DFT results

We ran PET-OMat-S (machine-learned potential) on NbZr3HfN5 (#44) and found that its volume is 11.8 Å³ per atom.
When ZnSe (#136) (-0.75% biaxial strain in the (100) plane) is calculated with HSE06, the volume is 24.2 Å³ per atom. Experiment gives unstrained ZnSe (F-43m) a volume of 22.55 Å³/atom (diffraction).
We ran PET-MAD-S 1.6 (machine-learned potential) on Zr5Cd2C3 (R-3m) and found that its volume is 17.3 Å³ per atom.
We ran r2SCAN on Sn4Mg2CN (#164) and found that its volume is 19.1 Å³ per atom.
We ran r2SCAN+D3(BJ) on Ga4Te2SeS (#6) (+1% uniaxial strain along [010]) and found that its volume is 26.9 Å³ per atom.
When CO2 (#62) is calculated with r2SCAN+D4, the volume is 14.1 Å³ per atom. Measurements on CO2 (Pa-3) find a volume of 14.82 Å³/atom (150 K, diffraction).
When Cu4AuRh (#47) (-1.5% biaxial strain in the (001) plane) is calculated with PET-OMAD-S (machine-learned potential), the volume is 12.6 Å³ per atom.
We ran LDA on Ni9Co2Fe (#123) (at 2 GPa) and found that its volume is 10.0 Å³ per atom.
We ran MACE-MPA-0 (machine-learned potential) on In4PAsSb2 (#39) and found that its volume is 31.8 Å³ per atom.
We ran SevenNet-0 (machine-learned potential) on Al2In3N2As3 (#160) and found that its volume is 21.4 Å³ per atom.
When CaAgSb (Pnma) is calculated with HSE06, the volume is 25.2 Å³ per atom. When CaAgSb (Pnma) is measured, the volume is 24.75 Å³/atom (diffraction).
We ran MACE-MPA-0 (machine-learned potential) on Al4In2N3P3 (#8) and found that its volume is 16.6 Å³ per atom.